{"formula": "Li3Au3GeBi2", "sg": "Imm2, no. 44", "xc": "r²SCAN", "energy of formation [eV per atom]": -0.35}
{"formula": "Y3Al7C7", "sg": "P-3", "xc": "r²SCAN", "energy of formation [eV per atom]": -0.37}
{"formula": "HfTiO4", "sg": "P-4m2", "xc": "r²SCAN", "energy of formation [eV per atom]": -3.43, "measured": "HfTiO4 (orthorhombic alpha-PbO2 type, disordered, Pbcn): formation enthalpy -2034 kJ/mol (powder, 298 K, oxide-melt solution calorimetry with tabulated oxide enthalpies)"}
{"formula": "Sn2AgLaO6", "sg": "Pmn21, no. 31", "xc": "r²SCAN", "energy of formation [eV per atom]": -2.04}
{"formula": "Ba2Sr2Sn3Si", "sg": "Imm2", "xc": "GGA-PBEsol", "energy of formation [eV per atom]": -0.65}
{"formula": "Be2Mo2C3", "sg": "P63/mmc, no. 194", "xc": "r²SCAN", "energy of formation [eV per atom]": -0.21}
{"formula": "MgCl2", "sg": "P-31m", "xc": "r²SCAN", "energy of formation [eV per atom]": -2.12, "measured": "MgCl2 (R-3m): formation enthalpy -2.216 eV/atom (298 K, experimental value from the JANAF tables)"}
{"formula": "Tl4CaF6", "sg": "R-3", "xc": "r²SCAN", "energy of formation [eV per atom]": -2.48}
{"formula": "ScAcO3", "sg": "Pnma, no. 62", "xc": "r²SCAN", "energy of formation [eV per atom]": -3.82}
{"formula": "Bi4O7", "sg": "Cmcm", "case": "no spin", "xc": "r2SCAN+rVV10", "energy of formation [eV per atom]": -1.22}
{"formula": "chalcopyrite ZnGeP2", "xc": "r2SCAN+rVV10", "energy of formation [eV per atom]": -0.28, "measured": "formation enthalpy -96.7 kJ/mol"}
{"formula": "Ta3AgCa2O10", "sg": "I-4m2, no. 119", "xc": "r²SCAN", "energy of formation [eV per atom]": -2.92}
{"formula": "GaLaBa2O5", "sg": "Pbcm, no. 57", "xc": "r²SCAN", "energy of formation [eV per atom]": -2.97}
{"formula": "ThAl3C", "sg": "Cmcm", "xc": "r²SCAN", "energy of formation [eV per atom]": -0.23}
{"formula": "Hg3Tb", "sg": "P63/mmc, no. 194", "xc": "r²SCAN", "energy of formation [eV per atom]": -0.44}
{"formula": "Sn4MgLi", "sg": "P4/mmm, no. 123", "xc": "r²SCAN", "energy of formation [eV per atom]": -0.04}
{"formula": "BeNiSi", "sg": "F-43m, no. 216", "xc": "r²SCAN", "energy of formation [eV per atom]": -0.24}
{"formula": "Co3PuB2", "sg": "P6/mmm, no. 191", "xc": "r²SCAN", "energy of formation [eV per atom]": -0.33}
{"formula": "Mg7CaB2", "sg": "P3m1, no. 156", "xc": "GGA-PBEsol", "energy of formation [eV per atom]": -0.04}
{"formula": "spinel CdLu2Se4", "xc": "r2SCAN+rVV10", "energy of formation [eV per atom]": -1.71}
{"formula": "AcCuCdSe3", "sg": "Cmcm", "xc": "r²SCAN", "energy of formation [eV per atom]": -1.23}
{"formula": "Ga4Ni5Nb", "sg": "P4/nmm, no. 129", "xc": "r²SCAN", "energy of formation [eV per atom]": -0.35}
{"formula": "ZrNbBC", "sg": "Cmcm", "xc": "GGA-PBE", "energy of formation [eV per atom]": -0.78}
{"formula": "Zn2Mo", "sg": "Cmcm, no. 63", "xc": "r²SCAN", "energy of formation [eV per atom]": 0.13}